compound; space group; system; method; theoretical minimum direct band gap [eV]; experiment
Y6WO12; R-3; +1.5% biaxial strain in the (11-20) plane; DFT-r2SCAN; 3.591; -
GePb2Se2Te; P3m1, No. 156; using the Pb2SnSe2Te cell parameters; evGW0@r2SCAN; 1.101; -
Mg3ZnO4; Pmmm; -; TASK; 5.516; -
GeHfO4; Cmmm, No. 65; +1% biaxial strain parallel to (001); GW (G₀W₀@r2SCAN); 3.663; -
GePb4S4Se; R3m, No. 160; using the Pb4SnS4Se cell parameters; DFT-HSE06; 1.006; -
SrMg2TeO6; R-3; -; DD-RSH-CAM; 7.293; -
10H-CSi; P3m1, No. 156; -; optB86b-vdW; 3.144; CSi (cubic, F-43m): smallest direct gap 6.0 eV (300 K)
Al3BN2P2; P-4m2, No. 115; -; DFT-r2SCAN; 0.790; -
GeH6K2; Fm-3m, No. 225; using the K2SiH6 cell parameters; DFT-r2SCAN; 1.867; -
CFKO3Sr; P-6m2, No. 187; -2% biaxial strain parallel to (0001); HSE06@PBE; 6.023; unstrained CFKO3Sr (P-6m2): optical gap 6.36 eV (single crystal, UV transmission cut-off wavelength)
CsRbTe2; Pmc21; -1% biaxial strain in the (001) plane; DD-r2SCANH; 2.401; -
AlInO3; R3m, No. 160; uniaxially strained by +0.5% along [11-20]; DD-PBE0; 4.829; -